{"compound": "trigonal tantalum niobium selenide (TaNb3Se8)", "space_group": "P3m1, trigonal", "system": "neutral native Se interstitial (Se_i), 36 atoms per supercell", "method": "optB88-vdW", "density of states within about 0.4 eV of the Fermi level [states/eV per atom]": 0.585}
{"compound": "tetragonal lanthanum dicarbide", "method": "PET-OMat-S (machine-learned potential)", "volume [Å³/atom]": 17.1, "experimental value": "volume 16.95 Å³/atom (diffraction)"}
{"compound": "orthorhombic hafnium zirconium nitride (HfZrN2)", "space_group": "Pmmn, orthorhombic", "system": "(100) slab, thickness t = 9.4 Å", "method": "DFT (PBEsol)", "mean distance to the nearest neighbour [Å]": 2.169, "distance between the film's outermost nuclei [Å]": 7.830, "shortest distance between two atoms [Å]": 2.062}
{"compound": "MgNiF4", "space_group": "Cmmm", "method": "LDA+U", "net moment [μB/atom]": 0.33}
{"compound": "monoclinic indium aluminum gallium nitride (In6AlGaN8)", "space_group": "Cm, monoclinic", "method": "SevenNet-l3i5 (machine-learned potential)", "shear modulus (Hill average) [GPa]": 59.62, "Young's modulus (Hill average) [GPa]": 156.5, "highest zone-centre vibration of the computed cell [cm⁻¹]": 601.0, "energy of mixing from In3GaN4 and In3AlN4 in the Cm structure [meV/atom]": 0.018, "Poisson's ratio (Hill average)": 0.312, "Vickers hardness (empirical estimate) [GPa]": 9.003}
{"compound": "WMoS4", "space_group": "Cm", "system": "sheet, 1 layer", "method": "HSE06@PBE", "computed smallest direct gap [eV]": 2.349, "experimental value": "bulk WMoS4 (alloy, P63/mmc): smallest direct gap 1.85 eV (photoluminescence)"}
{"compound": "monoclinic Ni-Cu-Al compound Ni2Cu3Al5", "space_group": "Cm, monoclinic", "method": "DFT (r2SCAN)", "volume [Å³/atom]": 13.2}
{"compound": "trigonal Pb3SSeTe (11-20) surface", "space_group": "P3m1, trigonal", "system": "thickness t = 8.7 Å", "method": "PET-OMAD-S (machine-learned potential)", "surface energy [J/m2]": 0.32}
{"compound": "nickel monosilicide (NiSi)", "system": "(010) film, approx. thickness 8 Å, Pt instead of the outermost Ni", "method": "DFT (PBE)", "work function [eV]": 5.00}
{"compound": "KO4Cl", "system": "(001) film, approximately 7 Å thick", "method": "RPBE", "electron affinity [eV]": 1.86}
{"compound": "trigonal Y-Ag-Mg compound YAgMg", "space_group": "P31m, trigonal", "system": "neutral missing Mg atom (v_Mg) (9-fold site), 27 atoms per supercell", "method": "rev-vdW-DF2", "density of states within about 0.4 eV of the Fermi level [states/eV per atom]": 0.884}
{"compound": "Hf3TiO8", "space_group": "I-42m", "system": "neutral O vacancy (3-fold site), 24-atom cell", "method": "DFT-LDA", "computed widest gap near the Fermi level [eV]": 2.450, "computed gap between filled and empty levels [eV]": 0.532}
{"compound": "rhombohedral Ge3Si3N8", "space_group": "R3, rhombohedral", "method": "hybrid DFT (HSE06)", "computed widest gap near the Fermi level [eV]": 4.661, "computed gap between filled and empty levels [eV]": 4.661}
{"compound": "rhombohedral Cd2PI", "space_group": "R3m, rhombohedral", "method": "DFT (PBEsol)", "lattice constant a [Å]": 4.350, "lattice constant c [Å]": 22.66, "density [g/cm³]": 5.134, "mean distance to the nearest neighbour [Å]": 2.590, "shortest distance between two atoms [Å]": 2.441}
{"compound": "rhombohedral In2CS (11-20) surface", "space_group": "R3m, rhombohedral", "system": "thickness t = 9.6 Å", "method": "DFT (r2SCAN)", "computed band gap [eV]": 0.48}
{"compound": "molybdenum disulphide (MoS2)", "system": "neutral antisite S on the Mo sublattice (S_Mo) in a sheet, with +1.5% equibiaxial in-plane strain applied to a 36-atom cell", "method": "HSE06@PBE", "computed widest gap near the Fermi level [eV]": 0.884, "computed gap between filled and empty levels [eV]": 0.884}